{"compound": "ordered PdAs1.5P0.5", "space_group": "P1", "method": "LDA", "heat of formation [eV atom⁻¹]": -0.33}
{"compound": "Mo4S3Se3Te2", "space_group": "Pm", "system": "neutral Te on the Se site (site 3 of 3), calculated in a cell of 24 atoms", "method": "LDA", "computed largest spacing between adjacent energy levels near the Fermi level [eV]": 0.569, "computed HOMO-LUMO gap [eV]": 0.569}
{"compound": "CaAl2", "space_group": "I4_1/amd", "method": "PBEsol", "volume [Å3/atom]": 20.9, "expt.": "CaAl2 (Fd-3m): volume 21.49 Å³/atom (diffraction)"}
{"compound": "ordered PtGe0.5Si0.5", "space_group": "Pmc2_1", "system": "neutral vacant Ge site, calculated in a cell of 32 atoms", "method": "r2SCAN", "mean outward NN displacement Δr around the defect [Å]": -0.057, "largest displacement of a host atom [Å]": 0.204}
{"compound": "Cs6O2ICl", "space_group": "P-6m2", "method": "LDA", "max. Γ phonon freq. (computed cell) [cm-1]": 353.6}
{"compound": "C54 TiGe2", "space_group": "Fddd", "system": "(001) surface, 4.4 Å film", "method": "PBE", "E_vac − EF [eV]": 3.81}
{"compound": "Ti2Cu", "space_group": "I4/mmm", "system": "(001) surface, slab thickness = 10.6 Å", "method": "r2SCAN", "density of states within about 0.2 eV of the Fermi energy [states/eV per atom]": 1.687}
{"compound": "LiPt", "system": "(11-20) film, t ≈ 8 Å, outermost Li atoms replaced with Ag", "method": "PBEsol", "E_vac − EF [eV]": 4.70}
{"compound": "BN (boron nitride)", "space_group": "P-6m2", "system": "sheet, number of layers: 3", "method": "r2SCAN", "harmonic mean of the directional hole effective masses [m₀]": 2.901}
{"compound": "La2AlGaO6", "space_group": "C2/m", "method": "r2SCAN+D3(BJ)", "electron effective mass m* [m₀]": 0.70}
{"compound": "FeNiB", "space_group": "Fmmm", "system": "(110) surface, slab thickness = 7.1 Å", "method": "PBEsol", "surface energy γ [J/m²]": 2.76}
{"compound": "cubic lithium antimonide", "system": "neutral vacant Li site (next to 8 Li), 32-atom simulation cell, Sb-rich chemical potentials", "method": "LDA", "remark": "doubtful", "E_form [eV]": 0.16}
{"compound": "tetragonal tungsten disilicide", "system": "(001) surface, slab thickness = 15.7 Å", "method": "SCAN", "computed energy band gap [eV]": 0.00, "expt.": "WSi2 (hexagonal, P6222): band gap 0.4 eV (film, resistivity vs temperature)"}
{"compound": "GaAl2As3", "space_group": "P3m1", "system": "(11-20) surface, slab thickness = 10.0 Å", "method": "r2SCAN+D4", "CBM depth below vacuum [eV]": 4.43}
{"compound": "Cu4SnN4", "space_group": "P-43m", "system": "C-on-N substitution, C doping level: 6.25%", "method": "PBE", "density of states within about 0.4 eV of the Fermi energy [states/eV per atom]": 0.719}
{"compound": "AlNbTe4", "space_group": "P2/m", "system": "sheet, number of layers: 2", "method": "PBE+D3(BJ)", "average nearest-neighbour interatomic distance [Å]": 2.742, "thickness excluding van der Waals radii [Å]": 10.05, "average interlayer spacing [Å]": 6.505}
{"compound": "TiNi5", "space_group": "F-43m", "method": "r2SCAN", "density of states within about 0.4 eV of the Fermi energy [states/eV per atom]": 1.019}
{"compound": "SnSi5", "space_group": "Imm2", "system": "(010) surface, hydrogen-terminated film, 5.9 Å thick", "method": "HSE06", "computed energy band gap [eV]": 1.77}
{"compound": "CoCu", "space_group": "P4/mmm", "method": "optB88-vdW", "directionally averaged resistivity–mean free path product [10⁻¹⁶ Ω m²]": 6.545, "basal-plane resistivity scaling figure of merit (ρ0λ) [10⁻¹⁶ Ω m²]": 6.055, "bulk resistivity × MFP, c direction [10⁻¹⁶ Ω m²]": 7.811}
{"compound": "CrSb (chromium antimonide)", "system": "(10-10) film, t ≈ 10 Å, outermost Sb atoms replaced with As", "method": "PBE", "E_vac − EF [eV]": 4.73}
{"compound": "TiNiSi2", "space_group": "P4/mmm", "system": "neutral vacant Ni site, 32-atom supercell, referenced to the pure elements", "method": "PBE", "remark": "doubtful: it includes the strain energy of another functional's geometry", "E_form [eV]": 0.93}
{"compound": "β-Ag2Te", "space_group": "P21/c", "method": "PBE", "unit-cell edge length a [Å]": 8.016, "b-axis lattice constant [Å]": 4.530, "cell length c [Å]": 9.125, "density [g/cc]": 8.105, "average nearest-neighbour interatomic distance [Å]": 2.880, "conventional unit-cell parameter β [deg]": 121.9, "expt.": "a = 8.162, b = 4.467, c = 8.973 Å (monoclinic beta phase, P21/c setting, on the paper's own axes), density 8.4 g/cm³ (hessite)"}
{"compound": "wurtzite aluminium phosphide", "space_group": "P6_3mc", "system": "neutral H interstitial, calculated in a cell of 36 atoms", "method": "PBEsol", "largest displacement of a host atom [Å]": 0.562}
{"compound": "Sr2ScVO6", "space_group": "I4/m", "method": "PBEsol", "unit-cell edge length a [Å]": 5.525, "cell length c [Å]": 7.908, "density [g/cc]": 5.051, "average nearest-neighbour interatomic distance [Å]": 2.040, "shortest interatomic contact [Å]": 1.874}